First-principles data

Crystal, Symmetry, System, Method, V/N [A^3/atom], measured
ordered Hf₀.₅Ti₁.₅SiC₃, "P3m1, no. 156", -1.5% (0001) biaxial strain, DFT (LDA), 12, -
Cd₄Zn₃S₅Te₂, "R3m, no. 160", -, DFT (r2SCAN), 25, -
In₃Ga₂N₄As, "R3m, no. 160", "ε_[0001] = +1.5%, uniaxial", PET-OMAD-S (machine-learned potential), 16, -
Ga3Al2BAs6, P3m1, -, PET-OMat-S (machine-learned potential), 22, -
WSnO₄, "Pnna, no. 52", +1.5% (001) biaxial strain, hybrid DFT (HSE06), 14, unstrained WSnO4 (Pnna): volume 13.65 Å³/atom (diffraction)
ordered Sn₂.₅Si₁.₅C, "R3m, no. 160", -, DFT (r2SCAN), 23, -
Cs₄H₄TeS₃, "Cm, no. 8", -, DFT (r2SCAN), 30, -
LiZrSe₂, "P3̄m1, no. 164", "ε_[0001] = -1.5%, uniaxial", DFT (r2SCAN), 20, -
Sb3GaSe3STe2, Cm, -, rVV10, 29, -
ordered Hg₀.₇₅Zn₀.₂₅Se₀.₂₅Te₀.₇₅, "Cm, no. 8", -, DFT (r2SCAN), 32, -
Ta₅W₃, "Cmmm, no. 65", -, DFT (r2SCAN), 17, -
MgCoGe, "P4/nmm, no. 129", +0.75% (001) biaxial strain, rev-vdW-DF2, 16, -
Au₄Co₃, "I4/mmm, no. 139", -, SevenNet-l3i5 (machine-learned potential), 15, -
spinel CdIn₂O₄, "Fd3̄m, no. 227", -, hybrid DFT (HSE06), 14, volume 13.75 Å³/atom (diffraction)
Lu₃C, "Immm, no. 71", -, rev-vdW-DF2, 22, -
ordered Cd₀.₆Mg₀.₄Se₀.₂Te₀.₈, "I4̄m2, no. 119", external pressure of 2 GPa, DFT (PBEsol), 31, -
Li3Ga, Fm-3m, -3.6% biaxial strain in the (110) plane, DFT (r2SCAN), 15, -
hexagonal WC, "P6̄m2, no. 187", +3% (112̄0) biaxial strain, AM05, 11, unstrained WC (P-6m2): volume 10.38 Å³/atom (diffraction)
Ag₆TeSe₆, "R3̄m, no. 166", -, DFT (r2SCAN), 24, -
InGa2, C2/m, -, MACE-MPA-0 (machine-learned potential), 22, -
Na₂SnCl₅F, "Cm, no. 8", -, SevenNet-0 (machine-learned potential), 25, -
MgAgSb, "F4̄3m, no. 216", -, DFT (LDA), 22, MgAgSb (I-4c2): volume 22.27 Å³/atom (diffraction)
CaCo₂P₂, "I4/mmm, no. 139", -, DFT (r2SCAN), 14, -
GdScO₂, "R3̄m, no. 166", external pressure of 12 GPa, SevenNet-0 (machine-learned potential), 16, -